Calculated properties

We ran RPBE on the (210) surface of TaCoSi (Pnma) and found that its C adsorption energy (RPBE) is 1.91 eV.
We ran RPBE on the (10-14) face of Cu3S2 (R32) and found that its H adsorption energy (RPBE) is -0.05 eV.
We ran DFT (r2SCAN) on half-Heusler HfPbPt and found that its calculated density is 14.54 g/cc, its energy relative to competing phases is 32 meV/atom and its E_coh per atom is 5.76 eV per atom.
We ran r2SCAN+U on CuO6V2 (C2/c) (element: O) and found that its surface V_O formation energy is 1.28 eV.
We ran DFT (r2SCAN) on Mg2N9Ta4Ti3 (R-3m) and found that its calculated density is 9.44 g/cc, its energy relative to competing phases is 161 meV/atom, its E_coh per atom is 6.56 eV per atom and its density of states at the Fermi energy is 0.26 per eV per atom.
Measurements on BaMnO3 (P63/mmc) find a volume of 13.54 Å³/atom (diffraction). When 2H-BaMnO3 (P63/mmc) is calculated with r2SCAN+rVV10, the mean atomic volume is 13.3 A^3/atom.
We ran r2SCAN, harmonic on MgRe2Al (P4mm) and found that its r2SCAN wavenumber of the lowest Γ-point optical phonon (negative when imaginary) is 191 1/cm, its maximum Γ-point phonon frequency ω_max (r²SCAN, no non-analytic term correction) is 369 1/cm, its lowest r2SCAN vibrational frequency among modes that double the unit cell (negative for an imaginary mode) is 65 1/cm, its softest unstable phonon frequency calculated with the r2SCAN functional (negative, or 0 if there is none) is 0 1/cm, its maximum phonon wavenumber at the r2SCAN level is 395 1/cm and its average phonon frequency (r2SCAN) is 228 1/cm.
When CuGaGeNi (Pmc21) is calculated with DFT (r2SCAN), the calculated density is 7.97 g/cc, the E_coh per atom is 3.94 eV per atom and the density of states at the Fermi energy is 0.267 per eV per atom.
When CrLu2O6 (I-42m) is calculated with hybrid DFT (HSE06), the theoretical minimum vertical gap between the valence and conduction bands is 3.84 eV.
When Mg13Ni4VO18 (C2/m) is calculated with r2SCAN+U, the E_form is -2.60 eV per atom.
We ran DFT (r2SCAN) on Ba2Ir3O10 (C2/m) and found that its mean atomic volume is 13.0 A^3/atom.
When the (111) surface of Cr2B (Fddd) is calculated with DFT (r2SCAN), the specific surface energy is 3.29 J m-2.
We ran r2SCAN+rVV10 on ordered ZnSn0.5Ge0.5N2 (Pc) and found that its calculated density is 6.37 g/cc, its energy relative to competing phases is 4 meV/atom and its E_coh per atom is 4.01 eV per atom.
When S2Sc2Te (Fddd) is calculated with hybrid DFT (HSE06), the theoretical E_gap is 0.69 eV.
We ran DFT (r2SCAN) on HgCdOSe (Pca21) and found that its E_form is -0.63 eV per atom.
When BeCaCd2Te4 (I-4) is calculated with r2SCAN+rVV10, the calculated density is 4.92 g/cc, the energy relative to competing phases is 141 meV/atom and the E_coh per atom is 3.06 eV per atom.
When the (010) face of beta-NaFeO2-type GaLiSe2 is calculated with DFT (r2SCAN), the ionization potential (IP) is 6.31 eV.
When As4Mg11Se5 (I-4m2) is calculated with hybrid DFT (HSE06), the theoretical minimum vertical gap between the valence and conduction bands is 2.20 eV and the theoretical E_gap with SO coupling is 2.15 eV.
We ran DFT (r2SCAN) on Ge2O7Sn2 (P-1) and found that its self-trapped electron level depth is 1.62 eV, its stabilization energy due to electron self-trapping is 0.36 eV and its Sn-centered electron polaron level depth is 1.62 eV.
When AlCoSi (F-43m) is calculated with DFT (r2SCAN), the mean formation energy of a set of vacancies is -0.01 eV.
When LaMg2Ni9 (R-3m) is calculated with DFT (r2SCAN), the elastic shear modulus is 65 GPa and the E is 168 GPa.
When Sr2BeO3 (Cmce) is calculated with r2SCAN+rVV10, the magnetization M is 0.00 Bohr magnetons per atom.
When the (001) face of AgFeMo2O8 (C2/c) is calculated with learned potential, on a structure that it relaxed and DFT didn't, the H2O adsorption energy from a machine learning potential (structure relaxed with that potential, not DFT) is -0.98 eV, the NH3 adsorption energy from a machine learning potential (structure relaxed with that potential, not DFT) is -1.41 eV and the adsorption energy of H2O relative to that of NH3 from a machine-learned interatomic potential (geometry optimized with the potential, not with DFT) is 0.44 eV.
When the (13-4) face of Mo7N12Ta (Cm) is calculated with DFT (r2SCAN), the specific surface energy is 2.16 J m-2.